Relaxed structures from a DFT study of interstitial Pt in InAs (F-43m)

They can include metastable forms and reference structures, such as a clean host or a free molecule. Learned potentials proposed many of the starting structures, and made any amorphous part.

A periodic cell (As27In27Pt), relaxed in r2SCAN+rVV10 with forces of up to 0.14 eV/Å left:
55
Lattice="9.1235 0 -9.1235 0 9.1235 -9.1235 9.1235 9.1235 0" pbc="T T T"
As 13.645 13.732 -16.804
As 10.657 10.686 -16.682
As 16.73 16.766 -16.702
In 12.158 9.116 -15.183
In 18.226 15.208 -15.198
Pt 12.603 12.725 -14.551
As 10.613 7.598 -13.685
As 13.686 10.571 -13.65
As 7.565 10.665 -13.694
As 16.691 13.687 -13.708
As 10.49 13.787 -13.688
As 13.643 16.76 -13.708
In 12.133 6.085 -12.163
In 9.047 9.097 -12.196
In 18.208 12.176 -12.187
In 15.104 15.165 -12.22
In 15.243 9.114 -12.109
In 12.063 12.155 -12.04
As 10.595 4.564 -10.666
As 7.513 7.569 -10.698
As 4.532 10.663 -10.66
As 13.663 7.6 -10.645
As 10.544 10.6 -10.638
As 16.723 10.667 -10.617
As 7.579 13.696 -10.632
As 13.634 13.683 -10.619
As 10.671 16.781 -10.584
In 9.047 6.075 -9.165
In 6.026 9.103 -9.161
In 9.137 0.059 -9.077
In 12.132 3.064 -9.149
In 3.026 6.076 -9.083
In 15.233 6.144 -9.111
In 12.127 9.12 -9.147
In 9.074 12.161 -9.111
In 15.16 12.169 -9.119
As 10.555 7.622 -7.668
As 7.555 4.56 -7.617
As 4.543 7.6 -7.592
As 7.542 10.618 -7.634
As 13.635 10.637 -7.619
As 10.602 13.675 -7.602
In 6.05 0.032 -6.083
In 9.086 3.077 -6.078
In 6.064 6.083 -6.073
In 12.096 6.196 -6.125
In 9.073 9.127 -6.097
In 6.086 12.159 -6.106
In 12.131 12.163 -6.085
As 4.525 4.564 -4.567
As 7.59 7.595 -4.551
As 10.594 10.642 -4.58
In 12.142 9.157 -3.058
In 6.058 3.067 -3.043
In 9.1 6.188 -2.923

A periodic cell (As27In27Pt), relaxed in r2SCAN+rVV10 with forces of up to 0.14 eV/Å left:
55
Lattice="9.1235 0 -9.1235 0 9.1235 -9.1235 9.1235 9.1235 0" pbc="T T T"
As 10.69 10.624 -16.744
As 13.734 13.64 -16.732
As 16.756 16.7 -16.729
In 6.125 9.11 -15.21
In 12.206 9.147 -15.179
In 9.249 12.204 -15.218
In 12.27 15.184 -15.176
As 7.642 10.693 -13.752
As 10.667 7.613 -13.683
As 13.738 10.639 -13.667
As 16.758 13.65 -13.694
As 10.718 13.693 -13.657
As 13.761 16.707 -13.666
In 9.223 9.279 -12.23
In 9.144 15.186 -12.159
In 12.178 18.203 -12.188
In 6.163 6.075 -12.148
In 12.137 6.073 -12.136
In 12.242 12.18 -12.136
As 7.817 7.564 -10.794
As 10.713 4.423 -10.662
As 4.625 10.569 -10.691
As 7.627 13.648 -10.656
As 13.711 7.56 -10.646
As 16.742 10.624 -10.617
As 10.728 10.661 -10.609
As 13.743 13.701 -10.617
As 10.665 16.698 -10.644
In 6.191 9.113 -9.194
In 9.365 5.973 -9.115
In 3.053 6.067 -9.1
In 0.03 9.1 -9.122
In 12.205 9.069 -9.117
In 3.148 12.079 -9.135
In 15.196 12.115 -9.098
In 9.159 12.16 -9.117
In 6.121 15.173 -9.126
Pt 6.876 6.54 -8.734
As 4.555 7.598 -7.603
As 10.737 7.551 -7.568
As 7.646 10.616 -7.621
As 13.677 10.593 -7.588
As 10.66 13.668 -7.587
As 7.475 4.465 -7.467
In 0.029 6.075 -6.065
In 9.118 9.041 -6.126
In 6.139 12.131 -6.092
In 12.152 12.113 -6.078
In 6.005 6.087 -5.966
As 10.63 10.568 -4.583
As 4.49 4.518 -4.518
As 7.611 7.579 -4.539
In 6.102 3.032 -3.072
In 9.123 12.104 -3.062
In 6.112 9.108 -3.014

A periodic cell (As27In27Pt, charge +3, net moment 1 μB), relaxed in HSE06 with forces of up to 0.12 eV/Å left:
55
Lattice="9.1235 0 -9.1235 0 9.1235 -9.1235 9.1235 9.1235 0" pbc="T T T"
As 10.67 10.647 -16.706
As 13.676 13.687 -16.738
As 16.703 16.696 -16.724
In 9.115 6.099 -15.19
In 12.14 9.108 -15.172
In 15.153 12.155 -15.226
As 10.629 7.584 -13.676
As 13.678 10.621 -13.697
As 16.721 13.629 -13.716
As 10.589 13.652 -13.721
As 13.621 16.643 -13.74
As 7.599 10.649 -13.632
In 12.063 12.073 -12.25
In 6.276 6.13 -12.168
In 12.147 6.081 -12.158
In 9.137 9.11 -12.165
In 15.164 9.101 -12.167
In 9.128 3.047 -12.14
Pt 12.717 15.759 -11.594
As 13.656 7.596 -10.652
As 16.687 10.642 -10.677
As 13.577 13.62 -10.738
As 10.566 16.647 -10.699
As 10.632 4.559 -10.646
As 7.639 7.635 -10.589
As 10.617 10.623 -10.631
As 4.591 10.695 -10.589
As 7.571 13.691 -10.632
In 9.086 12.157 -9.158
In 6.112 3.053 -9.069
In 12.14 3.077 -9.115
In 9.137 6.068 -9.118
In 15.165 6.094 -9.142
In 6.078 9.135 -9.108
In 12.146 9.103 -9.142
In 9.074 0.11 -9.048
In 3.011 6.138 -8.913
As 7.592 4.585 -7.592
As 10.613 7.615 -7.616
As 13.631 10.645 -7.618
As 7.591 10.661 -7.597
As 10.593 13.635 -7.59
As 4.593 7.637 -7.548
In 12.076 6.028 -6.161
In 6.135 0.115 -6.109
In 9.073 3.013 -6.109
In 3.041 3.052 -6.057
In 6.061 6.065 -6.052
In 9.08 9.108 -6.105
As 7.564 7.613 -4.577
As 10.596 10.63 -4.59
As 4.536 4.56 -4.549
In 9.022 6.029 -3.115
In 3.059 0.203 -3.006
In 6.066 3.079 -3.039

A periodic cell (As27In27Pt), relaxed in HSE06:
55
Lattice="9.1235 0 -9.1235 0 9.1235 -9.1235 9.1235 9.1235 0" pbc="T T T"
As 10.684 10.592 -16.768
As 13.683 13.678 -16.78
As 16.774 16.663 -16.774
In 9.145 12.092 -15.278
In 15.286 18.201 -15.274
In 15.157 12.224 -15.156
As 10.664 7.591 -13.687
As 7.623 10.61 -13.715
As 13.692 10.605 -13.68
As 10.585 13.651 -13.728
As 16.777 13.686 -13.693
As 13.698 16.767 -13.733
Pt 12.794 14.539 -12.809
In 6.214 6.126 -12.163
In 9.151 9.127 -12.177
In 6.101 12.13 -12.192
In 12.179 18.227 -12.186
In 12.171 12.046 -12.118
As 10.652 4.548 -10.655
As 13.688 7.59 -10.661
As 4.574 10.622 -10.671
As 16.762 10.595 -10.682
As 7.607 13.664 -10.678
As 10.67 16.684 -10.675
As 7.637 7.649 -10.616
As 10.618 10.635 -10.604
As 13.762 13.693 -10.582
In 3.061 12.141 -9.16
In 9.163 18.202 -9.165
In 3.076 6.072 -9.126
In 9.122 6.061 -9.139
In 12.176 9.112 -9.134
In 6.088 9.151 -9.101
In 15.265 12.086 -9.138
In 9.103 12.192 -9.098
As 7.618 4.527 -7.624
As 4.586 7.59 -7.605
As 10.597 7.635 -7.639
As 13.712 10.602 -7.614
As 7.57 10.691 -7.572
As 10.687 13.664 -7.609
In 12.126 6.091 -6.22
In 0.053 6.059 -6.095
In 6.101 6.053 -6.101
In 3.068 9.096 -6.086
In 9.097 9.149 -6.087
In 12.194 12.129 -6.093
As 4.579 4.537 -4.577
As 7.61 7.58 -4.585
As 10.659 10.627 -4.576
In 3.057 6.058 -3.054
In 9.13 6.06 -3.074
In 6.097 9.087 -3.065
In 9.15 12.148 -3.06
In 6.09 6.058 -0.044

A periodic cell (As27In27Pt, charge +4), relaxed in HSE06:
55
Lattice="9.1235 0 -9.1235 0 9.1235 -9.1235 9.1235 9.1235 0" pbc="T T T"
As 10.679 10.643 -16.711
As 13.677 13.691 -16.734
As 16.704 16.677 -16.726
In 9.126 6.101 -15.182
In 12.137 9.104 -15.166
In 15.146 12.154 -15.225
As 10.632 7.583 -13.673
As 13.677 10.622 -13.698
As 10.569 13.642 -13.74
As 16.712 13.641 -13.717
As 13.569 16.618 -13.709
As 7.597 10.644 -13.624
In 12.033 12.059 -12.279
In 12.147 6.079 -12.159
In 9.142 9.106 -12.167
In 15.15 9.098 -12.163
In 9.127 3.059 -12.132
In 6.316 6.114 -12.118
Pt 12.698 15.763 -11.607
As 13.539 13.636 -10.779
As 10.593 16.621 -10.752
As 13.653 7.593 -10.653
As 16.691 10.634 -10.686
As 10.637 4.562 -10.646
As 7.654 7.648 -10.567
As 10.614 10.625 -10.63
As 4.603 10.713 -10.579
As 7.572 13.695 -10.632
In 15.156 6.089 -9.151
In 12.145 9.099 -9.155
In 9.085 12.158 -9.166
In 12.141 3.084 -9.116
In 9.15 6.066 -9.117
In 6.08 9.143 -9.105
In 9.064 0.107 -9.018
In 6.145 3.03 -9.033
In 3.064 6.117 -8.87
As 7.597 4.598 -7.586
As 10.614 7.627 -7.618
As 13.623 10.634 -7.614
As 7.591 10.67 -7.597
As 10.592 13.643 -7.598
As 4.614 7.65 -7.532
In 12.05 6.012 -6.18
In 6.17 0.113 -6.124
In 9.064 2.993 -6.121
In 3.05 3.062 -6.057
In 9.073 9.104 -6.111
In 6.063 6.066 -6.036
As 7.562 7.628 -4.574
As 10.582 10.645 -4.604
As 4.536 4.564 -4.546
In 9.001 6.011 -3.144
In 3.061 0.261 -3.006
In 6.068 3.087 -3.042

A periodic cell (As27In27Pt, charge +2, net moment 2 μB), relaxed in HSE06:
55
Lattice="9.1235 0 -9.1235 0 9.1235 -9.1235 9.1235 9.1235 0" pbc="T T T"
As 10.646 10.666 -16.754
As 13.673 13.698 -16.781
As 16.697 16.743 -16.761
In 9.116 12.148 -15.213
In 12.201 15.191 -15.204
As 10.681 7.605 -13.675
As 7.621 10.639 -13.684
As 10.623 13.697 -13.732
As 13.673 16.777 -13.73
As 13.773 10.572 -13.63
As 16.812 13.665 -13.649
Pt 14.647 12.753 -12.759
In 6.1 6.286 -12.177
In 9.145 9.133 -12.184
In 6.104 12.157 -12.169
In 12.015 12.182 -12.167
In 9.123 15.184 -12.172
As 4.591 10.636 -10.655
As 7.626 13.664 -10.654
As 10.642 16.742 -10.704
As 10.687 4.573 -10.643
As 7.68 7.613 -10.601
As 13.703 7.58 -10.646
As 10.668 10.601 -10.611
As 16.77 10.634 -10.635
As 13.752 13.66 -10.594
In 3.063 12.148 -9.16
In 6.108 15.186 -9.158
In 6.161 3.013 -9.073
In 9.185 6.063 -9.097
In 2.992 6.186 -9.116
In 0.032 9.109 -9.124
In 6.099 9.134 -9.134
In 12.227 9.102 -9.103
In 9.149 12.176 -9.135
As 7.639 4.573 -7.595
As 4.608 7.604 -7.599
As 10.686 7.602 -7.596
As 7.673 10.602 -7.613
As 13.7 10.661 -7.606
As 10.667 13.68 -7.615
In 6.119 12.186 -6.267
In 0.041 6.185 -6.17
In 6.1 0.04 -6.095
In 3.079 3.063 -6.08
In 6.109 6.068 -6.073
In 3.012 9.137 -6.149
In 9.179 9.102 -6.054
As 4.597 4.556 -4.562
As 7.636 7.583 -4.575
As 10.675 10.662 -4.582
In 3.057 0.038 -3.055
In 3.082 6.068 -3.053
In 0.084 3.013 -2.997
In 6.171 9.05 -2.983

A periodic cell (As27In27Pt, charge +2), relaxed in HSE06:
55
Lattice="9.1235 0 -9.1235 0 9.1235 -9.1235 9.1235 9.1235 0" pbc="T T T"
As 13.688 13.708 -16.787
As 16.711 16.74 -16.763
As 10.666 10.663 -16.738
In 9.172 6.224 -15.256
In 9.128 12.156 -15.214
In 12.203 15.184 -15.201
As 10.701 7.622 -13.664
As 7.622 10.641 -13.687
As 16.816 13.608 -13.706
As 10.616 13.707 -13.718
As 13.677 16.771 -13.729
As 13.766 10.618 -13.632
Pt 14.629 12.727 -12.769
In 6.085 6.246 -12.205
In 9.123 9.119 -12.186
In 6.107 12.161 -12.173
In 11.989 12.23 -12.093
As 13.699 7.593 -10.651
As 4.592 10.64 -10.659
As 7.626 13.667 -10.655
As 10.643 16.739 -10.693
As 10.678 4.562 -10.645
As 7.648 7.573 -10.629
As 10.643 10.571 -10.61
As 16.771 10.627 -10.631
As 13.691 13.603 -10.588
In 6.096 9.121 -9.157
In 3.068 12.156 -9.153
In 6.142 3.004 -9.08
In 9.176 6.061 -9.104
In 3.033 6.222 -9.112
In 0.042 9.128 -9.117
In 12.223 9.102 -9.097
In 9.149 12.184 -9.132
As 7.634 4.561 -7.602
As 4.618 7.621 -7.58
As 10.685 7.59 -7.595
As 7.667 10.573 -7.633
As 13.697 10.65 -7.594
As 10.672 13.687 -7.611
In 6.197 12.242 -6.288
In 6.111 0.036 -6.097
In 3.078 3.062 -6.077
In 6.114 6.064 -6.077
In 9.183 9.103 -6.057
In 3.047 9.152 -6.117
As 4.595 4.559 -4.562
As 7.629 7.594 -4.58
As 10.686 10.65 -4.582
In 3.06 0.034 -3.046
In 0.076 3.005 -3.012
In 3.079 6.063 -3.045
In 9.114 6.077 -3.05
In 6.159 9.073 -2.996
In 6.108 6.077 -0.045

A periodic cell (As27In27Pt, charge +3, net moment 1 μB), relaxed in DD-RSH-CAM:
55
Lattice="9.1235 0 -9.1235 0 9.1235 -9.1235 9.1235 9.1235 0" pbc="T T T"
As 10.669 10.645 -16.707
As 13.675 13.689 -16.737
As 16.704 16.699 -16.724
In 9.114 6.097 -15.192
In 12.141 9.108 -15.173
In 15.152 12.156 -15.226
As 10.628 7.583 -13.677
As 13.678 10.621 -13.696
As 16.72 13.629 -13.716
As 10.59 13.653 -13.72
As 13.625 16.651 -13.739
As 7.598 10.647 -13.632
In 6.269 6.126 -12.168
In 12.147 6.081 -12.158
In 9.136 9.11 -12.164
In 15.166 9.103 -12.165
In 12.069 12.079 -12.245
In 9.126 3.046 -12.141
Pt 12.711 15.755 -11.6
As 13.656 7.596 -10.652
As 16.688 10.641 -10.675
As 13.583 13.621 -10.732
As 10.568 16.655 -10.695
As 10.632 4.558 -10.646
As 7.637 7.633 -10.589
As 10.618 10.623 -10.63
As 4.589 10.693 -10.591
As 7.571 13.693 -10.632
In 9.087 12.158 -9.159
In 9.078 0.103 -9.053
In 6.107 3.056 -9.074
In 12.14 3.076 -9.114
In 9.136 6.068 -9.118
In 15.167 6.096 -9.14
In 6.078 9.135 -9.108
In 12.147 9.105 -9.14
In 3.012 6.135 -8.921
As 7.591 4.583 -7.593
As 10.614 7.615 -7.615
As 13.634 10.645 -7.617
As 7.59 10.662 -7.598
As 10.593 13.634 -7.591
As 4.593 7.634 -7.55
In 12.08 6.034 -6.156
In 6.13 0.108 -6.105
In 9.073 3.012 -6.108
In 3.039 3.051 -6.058
In 6.061 6.065 -6.052
In 9.079 9.108 -6.105
As 7.564 7.613 -4.577
As 10.595 10.631 -4.592
As 4.535 4.559 -4.55
In 9.027 6.034 -3.111
In 3.056 0.198 -3.009
In 6.066 3.079 -3.039

A periodic cell (As27In27Pt, charge +1, net moment 1 μB), relaxed in DD-RSH-CAM:
55
Lattice="9.1235 0 -9.1235 0 9.1235 -9.1235 9.1235 9.1235 0" pbc="T T T"
As 13.689 13.657 -16.772
As 16.756 16.671 -16.756
As 10.667 10.62 -16.743
In 15.163 12.192 -15.164
As 10.638 7.591 -13.673
As 13.683 10.595 -13.685
As 7.623 10.653 -13.691
As 16.773 13.651 -13.691
As 13.706 16.781 -13.703
As 10.596 13.674 -13.645
Pt 12.771 14.579 -12.762
In 6.239 6.128 -12.204
In 9.111 9.11 -12.172
In 12.136 11.992 -12.129
As 4.573 10.642 -10.66
As 16.747 10.617 -10.672
As 7.598 13.674 -10.656
As 10.647 4.554 -10.649
As 7.606 7.631 -10.591
As 13.673 7.593 -10.64
As 10.581 10.607 -10.583
As 13.646 13.666 -10.589
As 10.648 16.73 -10.646
In 6.164 3.021 -9.138
In 3.026 6.109 -9.093
In 9.135 6.069 -9.133
In 12.175 9.113 -9.111
In 6.063 9.157 -9.091
In 9.09 12.194 -9.087
In 9.134 18.241 -9.131
As 7.607 4.575 -7.602
As 4.564 7.605 -7.591
As 10.592 7.632 -7.608
As 7.574 10.672 -7.572
As 13.698 10.65 -7.624
As 10.659 13.672 -7.596
In 6.184 0.027 -6.177
In 12.209 6.137 -6.234
In 3.064 3.042 -6.082
In 9.141 3.022 -6.15
In 0.03 6.066 -6.079
In 6.079 6.088 -6.077
In 3.032 9.098 -6.075
In 9.095 9.157 -6.06
As 4.566 4.564 -4.564
As 7.593 7.605 -4.564
As 10.667 10.64 -4.575
In 6.081 3.044 -3.056
In 3.044 0.011 -3.039
In 0.039 3.018 -3.043
In 3.042 6.075 -3.041
In 9.096 6.111 -3.022
In 6.076 9.099 -3.033
In 3.041 3.021 -0.032
In 6.08 6.069 -0.029

A periodic cell (As27In27Pt), relaxed in DD-RSH-CAM:
55
Lattice="9.1235 0 -9.1235 0 9.1235 -9.1235 9.1235 9.1235 0" pbc="T T T"
As 10.684 10.592 -16.767
As 13.682 13.679 -16.779
As 16.775 16.663 -16.775
In 9.144 12.093 -15.277
In 15.286 18.2 -15.274
In 15.156 12.225 -15.155
As 10.664 7.592 -13.687
As 7.623 10.61 -13.717
As 13.691 10.607 -13.679
As 10.59 13.646 -13.731
As 16.776 13.688 -13.691
As 13.702 16.764 -13.738
Pt 12.791 14.544 -12.805
In 6.213 6.13 -12.161
In 9.151 9.128 -12.177
In 6.101 12.129 -12.194
In 12.181 18.225 -12.188
In 12.169 12.048 -12.116
As 10.652 4.548 -10.655
As 13.687 7.591 -10.661
As 4.574 10.621 -10.673
As 16.762 10.595 -10.681
As 7.607 13.664 -10.68
As 10.671 16.682 -10.676
As 7.639 7.652 -10.613
As 10.615 10.635 -10.601
As 13.764 13.689 -10.587
In 3.06 12.14 -9.16
In 9.164 18.202 -9.166
In 3.078 6.07 -9.128
In 9.121 6.06 -9.138
In 12.175 9.113 -9.133
In 6.087 9.152 -9.1
In 15.263 12.087 -9.137
In 9.101 12.193 -9.097
As 7.617 4.525 -7.624
As 4.586 7.589 -7.606
As 10.594 7.637 -7.641
As 13.713 10.601 -7.614
As 7.569 10.694 -7.57
As 10.689 13.664 -7.609
In 12.123 6.093 -6.219
In 0.054 6.058 -6.096
In 6.101 6.051 -6.101
In 3.068 9.096 -6.086
In 9.096 9.15 -6.087
In 12.196 12.128 -6.094
As 4.579 4.537 -4.577
As 7.611 7.579 -4.585
As 10.66 10.627 -4.575
In 3.057 6.058 -3.054
In 9.132 6.057 -3.077
In 6.098 9.087 -3.065
In 9.15 12.148 -3.059
In 6.09 6.058 -0.045

A periodic cell (As27In27Pt, charge +4), relaxed in DD-RSH-CAM with forces of up to 0.11 eV/Å left:
55
Lattice="9.1235 0 -9.1235 0 9.1235 -9.1235 9.1235 9.1235 0" pbc="T T T"
As 10.676 10.643 -16.71
As 13.676 13.688 -16.736
As 16.705 16.676 -16.721
In 9.127 6.094 -15.182
In 12.136 9.103 -15.172
In 15.147 12.159 -15.221
As 10.631 7.582 -13.674
As 13.679 10.614 -13.699
As 10.579 13.649 -13.73
As 16.713 13.636 -13.715
As 13.593 16.638 -13.723
As 7.595 10.648 -13.621
In 12.045 12.057 -12.268
In 12.147 6.086 -12.155
In 9.135 9.104 -12.168
In 15.156 9.103 -12.158
In 9.125 3.054 -12.132
In 6.29 6.111 -12.121
Pt 12.686 15.757 -11.62
As 13.557 13.621 -10.769
As 16.696 10.629 -10.676
As 10.577 16.639 -10.739
As 10.634 4.563 -10.646
As 7.643 7.641 -10.571
As 13.655 7.595 -10.648
As 10.614 10.616 -10.63
As 4.599 10.706 -10.58
As 7.572 13.695 -10.632
In 9.092 12.165 -9.168
In 12.136 3.083 -9.116
In 9.146 6.067 -9.117
In 15.16 6.093 -9.146
In 12.149 9.105 -9.145
In 6.088 9.151 -9.103
In 9.079 0.085 -9.024
In 6.13 3.044 -9.048
In 3.064 6.115 -8.903
As 7.595 4.594 -7.587
As 10.612 7.624 -7.615
As 13.629 10.635 -7.609
As 7.596 10.679 -7.595
As 10.595 13.644 -7.602
As 4.607 7.648 -7.548
In 12.066 6.028 -6.173
In 6.16 0.099 -6.109
In 9.065 2.999 -6.118
In 3.046 3.06 -6.059
In 9.074 9.113 -6.11
In 6.057 6.068 -6.048
As 7.556 7.627 -4.581
As 10.584 10.641 -4.602
As 4.532 4.567 -4.548
In 9.002 6.027 -3.138
In 3.063 0.233 -3.004
In 6.062 3.089 -3.042

A periodic cell (As27In27Pt, charge +2, net moment 2 μB), relaxed in DD-RSH-CAM:
55
Lattice="9.1235 0 -9.1235 0 9.1235 -9.1235 9.1235 9.1235 0" pbc="T T T"
As 10.647 10.665 -16.753
As 13.674 13.695 -16.78
As 16.697 16.743 -16.761
In 9.116 12.148 -15.213
In 12.202 15.19 -15.204
As 10.681 7.605 -13.677
As 7.621 10.638 -13.683
As 10.625 13.695 -13.732
As 16.811 13.671 -13.653
As 13.674 16.776 -13.729
As 13.769 10.576 -13.634
Pt 14.653 12.749 -12.752
In 6.103 6.283 -12.175
In 9.146 9.132 -12.184
In 6.104 12.157 -12.168
In 12.019 12.18 -12.166
In 9.123 15.183 -12.173
As 4.592 10.634 -10.654
As 7.627 13.663 -10.654
As 10.642 16.741 -10.704
As 10.687 4.574 -10.644
As 7.681 7.613 -10.599
As 13.703 7.58 -10.647
As 10.668 10.599 -10.61
As 16.769 10.636 -10.636
As 13.747 13.666 -10.595
In 3.063 12.148 -9.159
In 6.108 15.185 -9.158
In 6.157 3.018 -9.077
In 9.186 6.063 -9.097
In 2.995 6.182 -9.118
In 0.031 9.11 -9.125
In 6.1 9.133 -9.133
In 12.228 9.102 -9.103
In 9.15 12.175 -9.134
As 7.638 4.573 -7.595
As 4.606 7.604 -7.599
As 10.687 7.602 -7.595
As 7.674 10.6 -7.613
As 13.7 10.663 -7.607
As 10.667 13.682 -7.616
In 6.121 12.184 -6.262
In 0.038 6.182 -6.167
In 6.1 0.041 -6.095
In 3.079 3.066 -6.08
In 6.107 6.069 -6.074
In 3.016 9.139 -6.146
In 9.179 9.102 -6.053
As 4.598 4.556 -4.561
As 7.635 7.583 -4.575
As 10.675 10.664 -4.582
In 3.056 0.039 -3.056
In 3.081 6.069 -3.055
In 0.08 3.018 -3
In 6.167 9.054 -2.987

A periodic cell (As27In27Pt, charge +2), relaxed in DD-RSH-CAM:
55
Lattice="9.1235 0 -9.1235 0 9.1235 -9.1235 9.1235 9.1235 0" pbc="T T T"
As 13.687 13.703 -16.785
As 16.709 16.739 -16.764
As 10.664 10.66 -16.74
In 9.165 6.217 -15.254
In 9.128 12.155 -15.215
In 12.205 15.182 -15.199
As 10.698 7.619 -13.668
As 7.623 10.639 -13.687
As 16.813 13.625 -13.7
As 10.619 13.703 -13.718
As 13.679 16.769 -13.727
As 13.757 10.613 -13.642
Pt 14.637 12.727 -12.762
In 6.091 6.249 -12.197
In 9.127 9.119 -12.185
In 6.106 12.16 -12.173
In 12.002 12.222 -12.102
As 13.699 7.591 -10.652
As 4.593 10.638 -10.657
As 7.627 13.664 -10.654
As 10.641 16.737 -10.694
As 10.679 4.562 -10.644
As 7.655 7.578 -10.622
As 10.648 10.572 -10.611
As 16.767 10.63 -10.636
As 13.697 13.62 -10.591
In 6.097 9.122 -9.152
In 3.066 12.155 -9.152
In 6.14 3.013 -9.084
In 9.179 6.062 -9.101
In 3.034 6.215 -9.118
In 0.037 9.129 -9.121
In 12.224 9.103 -9.097
In 9.15 12.181 -9.13
As 7.635 4.562 -7.601
As 4.615 7.617 -7.583
As 10.688 7.59 -7.592
As 7.667 10.574 -7.629
As 13.698 10.653 -7.596
As 10.67 13.688 -7.612
In 6.187 12.233 -6.276
In 6.11 0.036 -6.098
In 3.077 3.065 -6.079
In 6.112 6.065 -6.077
In 9.184 9.103 -6.056
In 3.046 9.15 -6.117
As 4.596 4.558 -4.561
As 7.629 7.593 -4.58
As 10.684 10.653 -4.581
In 9.114 6.074 -3.05
In 3.059 0.034 -3.047
In 0.072 3.013 -3.014
In 3.078 6.065 -3.047
In 6.152 9.077 -3.003
In 6.107 6.074 -0.044

A periodic cell (As27In27Pt, charge +1, net moment 1 μB), relaxed in HSE06:
55
Lattice="9.1235 0 -9.1235 0 9.1235 -9.1235 9.1235 9.1235 0" pbc="T T T"
As 13.688 13.67 -16.778
As 16.76 16.668 -16.752
As 10.672 10.622 -16.74
In 6.188 9.13 -15.28
In 15.165 12.201 -15.178
As 10.643 7.59 -13.683
As 13.697 10.597 -13.694
As 7.624 10.652 -13.684
As 16.768 13.658 -13.695
As 13.688 16.781 -13.686
As 10.601 13.674 -13.633
Pt 12.755 14.568 -12.775
In 6.219 6.119 -12.204
In 9.121 9.107 -12.183
In 12.164 11.983 -12.118
As 10.644 4.564 -10.656
As 4.564 10.648 -10.657
As 16.746 10.618 -10.664
As 7.599 13.679 -10.659
As 7.601 7.63 -10.607
As 13.679 7.597 -10.646
As 10.586 10.608 -10.592
As 13.64 13.654 -10.578
As 10.644 16.733 -10.642
In 6.164 3.017 -9.121
In 3.019 6.107 -9.098
In 9.128 6.073 -9.14
In 0.012 9.122 -9.128
In 12.184 9.122 -9.118
In 6.06 9.156 -9.102
In 9.097 12.199 -9.099
As 7.612 4.575 -7.594
As 4.567 7.601 -7.6
As 10.59 7.638 -7.62
As 13.703 10.637 -7.606
As 7.571 10.683 -7.59
As 10.662 13.666 -7.598
In 12.222 6.169 -6.242
In 3.062 3.036 -6.08
In 9.141 3.018 -6.148
In 0.035 6.062 -6.083
In 6.078 6.086 -6.075
In 3.042 9.101 -6.08
In 9.09 9.163 -6.074
As 4.566 4.56 -4.564
As 7.598 7.609 -4.569
As 10.65 10.646 -4.576
In 3.028 0.024 -3.038
In 0.027 3.027 -3.044
In 6.079 3.045 -3.049
In 3.046 6.079 -3.046
In 9.096 6.117 -3.024
In 6.084 9.103 -3.04
In 3.035 3.035 -0.032
In 6.082 6.075 -0.034

A periodic cell (As27In27Pt, charge +1, atomic moments summing to 0.6 μB), relaxed in r2SCAN+rVV10:
55
Lattice="9.1235 0 -9.1235 0 9.1235 -9.1235 9.1235 9.1235 0" pbc="T T T"
As 13.682 13.67 -16.78
As 16.761 16.666 -16.754
As 10.667 10.618 -16.742
In 6.189 9.127 -15.281
In 15.157 12.209 -15.174
As 10.642 7.592 -13.683
As 7.62 10.649 -13.683
As 13.692 10.593 -13.695
As 16.772 13.656 -13.696
As 13.692 16.79 -13.694
As 10.589 13.677 -13.643
Pt 12.764 14.576 -12.776
In 6.224 6.115 -12.202
In 9.122 9.111 -12.18
In 12.162 11.995 -12.129
As 10.641 4.564 -10.653
As 4.565 10.648 -10.655
As 16.746 10.613 -10.664
As 7.599 13.679 -10.657
As 7.599 7.632 -10.607
As 13.673 7.598 -10.645
As 10.59 10.614 -10.594
As 13.654 13.66 -10.572
As 10.65 16.727 -10.647
In 6.164 3.012 -9.121
In 3.028 6.107 -9.1
In 9.123 6.077 -9.138
In 12.179 9.124 -9.117
In 6.062 9.16 -9.1
In 9.096 12.2 -9.098
In 9.141 18.238 -9.135
As 7.612 4.569 -7.593
As 4.571 7.6 -7.599
As 10.59 7.636 -7.615
As 13.705 10.633 -7.604
As 7.569 10.686 -7.582
As 10.666 13.665 -7.599
In 12.207 6.154 -6.236
In 3.064 3.036 -6.081
In 9.142 3.015 -6.143
In 0.037 6.063 -6.086
In 6.08 6.084 -6.076
In 3.042 9.099 -6.085
In 9.091 9.165 -6.071
As 4.564 4.56 -4.562
As 7.596 7.609 -4.569
As 10.653 10.645 -4.573
In 3.035 0.024 -3.04
In 0.028 3.026 -3.043
In 6.079 3.047 -3.047
In 3.043 6.081 -3.046
In 9.096 6.118 -3.028
In 6.081 9.102 -3.041
In 3.032 3.035 -0.033
In 6.078 6.079 -0.035

A periodic cell (As27In27Pt), relaxed in r2SCAN+rVV10:
55
Lattice="9.1235 0 -9.1235 0 9.1235 -9.1235 9.1235 9.1235 0" pbc="T T T"
As 10.685 10.6 -16.776
As 13.695 13.686 -16.772
As 16.767 16.678 -16.779
In 9.144 12.092 -15.281
In 15.27 18.222 -15.289
In 15.152 12.22 -15.144
As 10.652 7.592 -13.697
As 7.613 10.617 -13.72
As 13.681 10.59 -13.688
As 10.584 13.654 -13.733
As 16.78 13.675 -13.684
As 13.757 16.786 -13.682
Pt 12.797 14.56 -12.829
In 3.073 9.118 -12.175
In 9.122 9.111 -12.186
In 12.128 12.031 -12.16
In 6.1 12.146 -12.196
In 9.129 15.176 -12.191
In 6.217 6.082 -12.123
As 10.662 4.559 -10.655
As 13.687 7.588 -10.657
As 4.586 10.638 -10.66
As 16.771 10.595 -10.7
As 7.612 13.66 -10.67
As 10.668 16.69 -10.683
As 7.634 7.632 -10.598
As 10.597 10.615 -10.614
As 13.707 13.641 -10.595
In 15.286 12.096 -9.158
In 3.068 12.158 -9.154
In 9.164 18.207 -9.168
In 9.148 6.071 -9.12
In 6.088 9.149 -9.094
In 12.175 9.117 -9.138
In 9.095 12.165 -9.096
In 12.181 15.186 -9.139
As 7.626 4.53 -7.63
As 4.576 7.577 -7.623
As 10.612 7.649 -7.617
As 13.711 10.622 -7.635
As 7.566 10.681 -7.553
As 10.659 13.67 -7.618
In 12.172 6.132 -6.213
In 6.102 6.057 -6.116
In 3.061 9.089 -6.104
In 9.101 9.152 -6.059
In 12.194 12.152 -6.117
In 9.154 15.187 -6.096
As 4.579 4.545 -4.587
As 7.608 7.571 -4.582
As 10.687 10.633 -4.581
In 0.052 3.025 -3.063
In 3.057 6.07 -3.065
In 6.091 9.082 -3.064
In 6.098 6.058 -0.043
